First-principles data

| Formula | Symmetry | System | observed | Method | Remark | Result |
|---|---|---|---|---|---|---|
| MoRu | P-6m2 | - | - | rev-vdW-DF2 | - | mean atomic volume 14.7 Å^3/atom |
| GeScSbTe4 | - | 2D slab | - | DFT (PBE) | - | avg. NN distance rNN 2.948 Å; thickness t measured between outermost atomic centres 10.60 Å; cell parameter a 4.236 Å; average nearest-neighbor distance at the 6-coordinate Sc site 2.974 Å |
| ordered Sr0.5Ca0.5TiO3 | I4mm | - | - | rev-vdW-DF2 | - | hole effective mass mh* harmonically averaged over directions 1.240 m_0 |
| AgCrS2 | R3m | uniaxial strain ε = -2% along [0001] | - | DFT (r2SCAN) | - | mean transverse strain ε_trans 0.721 % |
| cubic perovskite SrRuO3 | - | - | SrRuO3 (Pnma): ordered moment 1.4 μB (for Ru, neutron powder diffraction) | AM05 | not the ground state; doubtful | DOS within ~0.2 eV of EF 0.557 states/eV per atom; electron spin polarization in an energy window around EF 7.99 %; max. atomic spin moment ms 0.946 μ_B |
| Hf2TiS6 | C2/m | +1% biaxial strain in the (001) plane | - | DFT (LDA) | - | elastic strain energy 2.235 meV/atom; average in-plane stress (σxx + σyy)/2 (tensile > 0) 1.805 GPa |
| Pb2SnTi3O9 | P-3m1 | - | - | SevenNet-0 (machine-learned potential) | without LO-TO splitting | top zone-centre optical mode 758 1/cm |
| BP | P-6m2 | - | BP (diamond-like, F-43m): bulk modulus 174 GPa | DFT (LDA) | - | bulk modulus B 75 GPa |